With GGA-PBEsol, we obtain for barium metatitanate [Pm3̄m, No. 221] (lattice fixed to that of SrTiO₃) an average nearest-neighbor distance of 2.108 Å and an average of the 12 shortest interatomic distances from the Ba site of 2.753 Å. With WC, we obtain for lutetium orthoaluminate [R3̄, No. 148] (lattice fixed to that of ScAlO₃) (remark: doubtful) a mh* (harmonic average over directions) of 1.447 m_e. With BLYP, we obtain for AuBiSe₂ [P3m1, No. 156] (remark: doubtful: it relaxed to a cell whose proportions differ from the given one's by over 8%) a heat of formation of -0.12 eV/atom. Calculations on EuPd₂Ge₂ [P4/nmm, No. 129] with PW91 yield a maximum local spin moment of 6.668 μB. With LDA (VWN), we obtain for Ti3C2Ge [P63/mmc] a N(E) within ~0.4 eV of EF of 0.318 states/eV per atom. Calculations on Sn₅Ge₃ [P4̄3m, No. 215] with LDA yield a G_Hill of 33.40 GPa, a Hill Young's modulus EH of 82.65 GPa, an elastic stiffness coefficient c11 of 84.98 GPa, an elastic stiffness coefficient c12 of 36.20 GPa, an elastic stiffness coefficient c44 of 41.23 GPa and a Poisson's ratio (Voigt–Reuss–Hill average) of 0.237. Calculations on V₃CB₂ [Amm2, No. 38] with GGA-PBEsol yield a computed energy gap of 0.00 eV. With GGA-PBEsol, we obtain for bct elemental tin [I4/mmm, No. 139] a N(E) within ~0.2 eV of EF of 0.536 states/eV per atom, a mean Fermi velocity ⟨vF⟩ of 15.22 10⁵ m/s, a G_Hill of 13.11 GPa, a Hill Young's modulus EH of 36.49 GPa, an elastic stiffness coefficient c11 of 62.03 GPa and an elastic stiffness coefficient c12 of 49.44 GPa. When Sn (I41/amd) is measured, the shear modulus is 18.4 GPa (cast) and the Young's modulus is 53.94 GPa (polycrystal, 298 K). With LDA, we obtain for Pd [Fm-3m] a compression modulus of 226 GPa. In experiments on Pd (Fm-3m), the bulk modulus is 180.8 GPa (298 K, isothermal). With GGA-PBE, we obtain for a nanosheet of PtPdSe₂S₂ (in-plane εxx = εyy = +0.8%) (remark: doubtful: the cell may not be fully relaxed) a computed energy gap of 1.08 eV. Calculations on NbSiC₂ [P3m1, No. 156] with PET-OMat-S (machine-learned potential) yield an average volume per atom of 12.5 Å³ per atom. With GGA-PBEsol, we obtain for TiHfCN [R3m, No. 160] (+2.25% [11̄00]/[0001] shear strain) a N(E) within ~0.2 eV of EF of 0.295 states/eV per atom, a mean Fermi velocity ⟨vF⟩ of 6.691 10⁵ m/s, a strain-induced change in total energy of 3.584 meV/atom and a shear stress τ of 4.720 GPa. Calculations on LaSc₂S₄I [P4/mmm, No. 123] with r²SCAN yield a lowest zone-center optical phonon frequency (negative if imaginary) of 13.76 cm⁻¹. Calculations on IrNi₃Si₄ [Pm, No. 6] (ε_biax = -1% in the (100) plane) with GGA-PBE (remark: doubtful) yield a strain-induced change in total energy of 1.879 meV/atom. With GGA-PBEsol, we obtain for C15 ScAl₂ [Fd3̄m, No. 227] (at 2.5 gigapascals) an average volume per atom of 17.3 Å³ per atom. Calculations on B2 MnNi with GGA-PBEsol yield an average volume per atom of 11.8 Å³ per atom. In experiments on MnNi (Pm-3m), the volume is 13.23 Å³/atom (diffraction). With PBE+D3(BJ), we obtain for α-MgCl2 [R-3m] an average volume per atom of 22.1 Å³ per atom. Experiment gives it a volume of 21.88 Å³/atom (diffraction). Calculations on Y9Sc2InN12 [C2/m] (+3% uniaxial strain along [001]) with GGA-PBE yield a computed energy gap of 0.47 eV. With r²SCAN, we obtain for Cd₂TiSnO₆ [R3, No. 146] (ε_biax = +1.6% in the (0001) plane) an average volume per atom of 12.7 Å³ per atom. With PET-OMat-S (machine-learned potential), we obtain for Sn₂SSe [R3̄m, No. 166] a G_Hill of 22.76 GPa, a Hill Young's modulus EH of 59.39 GPa, an elastic stiffness coefficient c11 of 81.29 GPa, an elastic stiffness coefficient c12 of 29.21 GPa, an elastic stiffness coefficient c13 of 42.56 GPa and an elastic stiffness coefficient c33 of 64.34 GPa. With PBE+D3(BJ), we obtain for hafnium(IV) telluride [P3̄m1, No. 164] a N(E) within ~0.2 eV of EF of 0.296 states/eV per atom and a mean Fermi velocity ⟨vF⟩ of 5.143 10⁵ m/s. Calculations on V4CN3 [Pm-3m] (-2.4% uniaxial strain along [001]) with GFN1-xTB (tight binding) yield a strain-induced change in total energy of 3.517 meV/atom and a σ (uniaxial, tension positive) of -6.874 GPa. With r²SCAN, we obtain for HfZr3Nb2N6 [P3m1] (+1% biaxial strain in the (0001) plane) a N(E) within ~0.4 eV of EF of 0.374 states/eV per atom and an average in-plane stress (tensile positive) of 4.478 GPa. With GGA-PBEsol, we obtain for B11 TiAg [P4/nmm, No. 129] (at 3 gigapascals) an average volume per atom of 16.2 Å³ per atom. In the lab, TiAg (P4/mmm) at ambient pressure shows a volume of 17.17 Å³/atom (diffraction).